First-principles data

According to hybrid DFT (HSE06), TaNbSi3C5 in P3m1 (+1% uniaxial strain along [1-100]) has a calculated energy band gap of 0.00 eV. Experiment gives unstrained NbS2 (P63/mmc) a band gap of 0 eV (a metal, no gap). At the rev-vdW-DF2 level, NbS2 in R-3m (uniaxial [11-20] strain of -2%) shows a calculated energy band gap of 0.00 eV. According to BEEF-vdW, CrRu3 in Pm-3m (+1.6% uniaxial strain along [001]) has a calculated energy band gap of 0.00 eV. At the HSE12s level, NbHfLaO6 in P312 shows a calculated energy band gap of 5.54 eV. In experiments on unstrained VScO4 (I41/amd), the optical gap is 3.49 eV (77 K, lowest band of the luminescence excitation spectrum). According to hybrid DFT (HSE06), zircon-type VScO4 in I41/amd (uniaxial [001] strain of -1.2%) has a calculated energy band gap of 4.29 eV. At the DFT (r2SCAN) level, Al2Pb2O5 in Immm shows a calculated energy band gap of 2.31 eV. According to hybrid DFT (HSE06), Cu2C3S3 in P-1 has a calculated energy band gap of 0.00 eV. According to MS-PBEl, Co5Y2Sb2 in P4/mmm has a calculated energy band gap of 0.00 eV.